{"compound": "TiNi4Al5", "space_group": "P4/mmm", "system": "+1% biaxial strain in the (001) plane", "method": "SevenNet-0 (machine-learned potential)", "atomic volume [Å3/atom]": 12.9}
{"compound": "rhombohedral Ta4B3P", "space_group": "R-3m, No. 166", "method": "r2SCAN+SOC", "DOS within ~0.2 eV of EF [states/eV per atom]": 0.208}
{"compound": "LaNiAl", "space_group": "C2/m", "method": "HSE06", "lowest ω_opt(Γ) (< 0 if imaginary) [cm⁻¹]": 80.86}
{"compound": "orthorhombic Mn3Pt4Ni4", "space_group": "Immm, No. 71", "system": "-0.75% biaxial strain in the (001) plane", "method": "SevenNet-l3i5 (machine-learned potential)", "remark": "not the ground state; doubtful: it relaxed to a cell whose proportions differ from the given one's by over 8%", "atomic volume [Å3/atom]": 13.3}
{"compound": "C10H9N3", "space_group": "P-1", "system": "at 2 GPa", "method": "HSE06+D3", "calculated lowest direct bandgap [eV]": 3.501, "hole effective mass (harmonic mean over directions) [m_e]": 2.231}
{"compound": "C10H12Cl2AgN4O2", "space_group": "P-1", "system": "at 1.5 GPa", "method": "r2SCAN+D3(BJ)", "maximum distance from N to its first-shell neighbors [angstrom]": 1.337, "relative volume change [%]": -7.700}
{"compound": "monoclinic Sc3InGa2Al4N10", "space_group": "C2, No. 5", "method": "PBEsol", "atomic volume [Å3/atom]": 12.2}
{"compound": "monoclinic NiAu2", "space_group": "C2/m, No. 12", "system": "at 16 GPa", "method": "r²SCAN", "remark": "doubtful", "atomic volume [Å3/atom]": 14.1}
{"compound": "tetragonal Nb4W5Mo", "space_group": "P4/mmm, No. 123", "system": "-0.8% uniaxial strain along [100]", "method": "PBEsol", "DOS within ~0.2 eV of EF [states/eV per atom]": 0.489, "E_strain [meV atom⁻¹]": 1.300, "σ_uniaxial (tensile > 0) [GPa]": -2.851}
{"compound": "Cu6V2S4TeSe3", "space_group": "Cm", "system": "+1% biaxial strain in the (001) plane", "method": "r²SCAN", "remark": "doubtful", "electron effective mass m* [m_e]": 1.59}
{"compound": "rhombohedral Ta2W3Ti2", "space_group": "R-3m, No. 166", "system": "on the lattice of Ta2W3Mo2", "method": "HSEsol+SOC", "calculated energy gap [eV]": 0.00}
{"compound": "RuCo2Ni2Si10", "space_group": "R3m", "method": "GFN1-xTB (tight binding)", "atomic volume [Å3/atom]": 14.8}
{"compound": "hexagonal WTiS2Se2", "space_group": "P-6m2, No. 187", "system": "-2.4% biaxial strain in the (0001) plane", "method": "r2SCAN+D3(BJ)", "out-of-plane strain ε⊥ for the (0001) orientation [%]": 1.147}
{"compound": "orthorhombic Si2CN4", "space_group": "Aea2, No. 41", "system": "-0.5% uniaxial strain along [010]", "method": "r2SCAN+rVV10", "E_strain [meV atom⁻¹]": 0.404, "σ_uniaxial (tensile > 0) [GPa]": -1.972}
{"compound": "cubic IrRhZnAl", "space_group": "F-43m, No. 216", "method": "AM05", "remark": "doubtful", "DOS within ~0.4 eV of EF [states/eV per atom]": 0.327}
{"compound": "MoCo5Pt6", "space_group": "Immm", "method": "SevenNet-l3i5 (machine-learned potential)", "formation energy [eV/atom]": -0.17}
{"compound": "orthorhombic SO2", "space_group": "Aea2, No. 41", "system": "at 6 GPa", "method": "LDA", "atomic volume [Å3/atom]": 12.1, "lab value": "SO2 (Aea2) at ambient pressure: volume = 18.45 Å³/atom (143 K, diffraction)"}
{"compound": "trigonal BaSrAl4O8", "space_group": "P-31m, No. 162", "method": "HSE06", "atomic volume [Å3/atom]": 13.6}
{"compound": "tetragonal Al5As4Bi", "space_group": "I-4, No. 82", "method": "PBEsol+D3(BJ)", "remark": "doubtful", "electron effective mass m* [m_e]": 0.35}
{"compound": "monoclinic WNb2Ge2Si4", "space_group": "C2/m, No. 12", "system": "+3% uniaxial strain along [001]", "method": "LDA", "DOS within ~0.2 eV of EF [states/eV per atom]": 0.283}
{"compound": "trigonal PbCd2SeTe2", "space_group": "P3m1, No. 156", "system": "at 2 GPa", "method": "HSE06", "a [angstrom]": 4.499, "c lattice constant [angstrom]": 23.84, "density ρ [g/cm3]": 6.088, "average distance from each atom to its closest neighbor [angstrom]": 2.784, "distance from tellurium to the closest atom in its first coordination shell [angstrom]": 2.766, "maximum distance from Te to its first-shell neighbors [angstrom]": 3.196}
{"compound": "orthorhombic HfZrTa6Ge4", "space_group": "Amm2, No. 38", "method": "SCAN", "calculated energy gap [eV]": 0.00}
{"compound": "tetragonal Ba2TaNbO6", "space_group": "P4/mmm, No. 123", "method": "N12", "formation energy [eV/atom]": -2.85}
{"compound": "Co3Cu3Sn2", "space_group": "Amm2", "method": "PBEsol", "atomic volume [Å3/atom]": 12.9}